Calculated properties

Task: estimate the SCAN+rVV10 result for YbF3 (space group Pnma).
Answer: atomic volume 11 Å³ per atom
Experiment gives it a volume of 11.68 Å³/atom (diffraction).

Task: estimate the PET-OMAD-S (machine-learned potential) result for MoGe2 (space group Pnma).
Answer: atomic volume 15 Å³ per atom
In the lab, it shows a volume of 15.65 Å³/atom (diffraction).

Task: estimate the r2SCAN result for MoAs (space group P-6m2).
Answer: atomic volume 16 Å³ per atom

Task: estimate the PET-OMat-S+D3(BJ) (machine-learned potential) result for InPt2Ti2Sb (space group I-42d).
Answer: atomic volume 19 Å³ per atom

Task: estimate the r2SCAN result for CoPt3Cu2 (space group Pmm2).
Answer: atomic volume 14 Å³ per atom

Q: What does MACE-MPA-0 (machine-learned potential) give for Sc2IrPt (space group P4/mmm)?
A: The atomic volume is 17 Å³ per atom.

Q: What does r2SCAN give for Na2WO4 (space group R-3)?
A: The atomic volume is 18 Å³ per atom.
In experiments on Na2WO4 (Fd-3m), the volume is 13.59 Å³/atom (298 K, diffraction).

Task: estimate the PET-OMat-S (machine-learned potential) result for CuNi3 (space group Imm2).
Answer: atomic volume 11 Å³ per atom